With r2SCAN, we obtain for a (112̄0) slab of Si₃BC₃P (#156) a surface energy per unit area of 2.55 J/m^2.
Calculations on Pt₄H (#221) with r2SCAN+rVV10 yield a formation energy per atom of 0.14 eV atom⁻¹.
With r2SCAN, we obtain for Al₃Mo₂Zr₃B (#193) a net magnetization of 0.00 μ_B/atom.
With r2SCAN, we obtain for Pt₂O₃Cl₂ (#80) a computed energy gap of 1.14 eV.
Calculations on GaYF₆ (#148) with r2SCAN+rVV10 yield a m*_DOS,e of 0.58 m0, a lightest principal electron mass of 0.57 m0, a m*_e along the heaviest axis of 0.60 m0, an interband spacing to the next-higher band at the electron band edge of 1.71 eV, a valence-band DOS effective mass of 21.62 m0 and a hole effective mass in the lightest direction of 7.68 m0.
Calculations on the 4H polytype of SiC containing 10^17.8 Al dopant atoms/cm³ after 1450 °C growth in a 10^−1 bar hydrogen ambient with anion share 1 followed by annealing at 1200 °C with HSE06 defect energies in mass action (remark: hydrogen from H2 or its compound with the anion, whichever gives it the lower chemical potential; an upper limit) yield a log10 of the number of compensating elementary charges per cm³ of 12.
Calculations on Ag(100)|MgO|MnO at +1.5% strain with our DFT code (PBE) yield a work function Φ of 3.16 eV, a ΔE_ord of 0.193 meV, an in-plane stress of the film of 1.43 N/m and a work per unit area to separate the interface into two free surfaces of 0.603 J/m^2.
With r2SCAN, we obtain for Re₂CdSr₄O₁₂ (#148) a crystal density of 6.73 g/cm3 and a cohesive energy of the solid of 5.47 eV atom⁻¹.
Calculations on AgPtBa₂ (#164) with r2SCAN yield a formation energy per atom of -0.57 eV atom⁻¹.
Calculations on BeMn₃Zr₃As₂ (#189) with r2SCAN yield a net magnetization of 0.85 μ_B/atom.
With r2SCAN+rVV10, we obtain for Mg₄AsCl₅ (#65) a net magnetization of 0.00 μ_B/atom.
When Ag3SBr (cubic anti-perovskite, Pm-3m) is measured, the band gap is 0.97 eV (film, photothermal deflection spectroscopy). Calculations on Ag₃SBr (#146) with HSE06 yield a computed energy gap of 1.59 eV.
Calculations on a (011) slab of Hf₃P₂ (#62) with r2SCAN yield a surface energy per unit area of 1.99 J/m^2.
With VASP (PBEsol with hybrid band edges), we obtain for GaSb grown at 700 °C (anion share 0.8) with Cd at a doping level of 10^20.3 cm⁻³ a log₁₀ of the hole density in cm⁻³ of 20.28, a log10 dopant solubility [cm^-3] of 19.97 and a chemical-potential supersaturation of 0.175 eV.
Calculations on ScRbTe₂ (#166) with HSE06 yield a computed energy gap of 1.59 eV.
With HSE06+D3, we obtain for Al₂CuAgTe₄ (#82) a formation energy per atom of -0.39 eV atom⁻¹.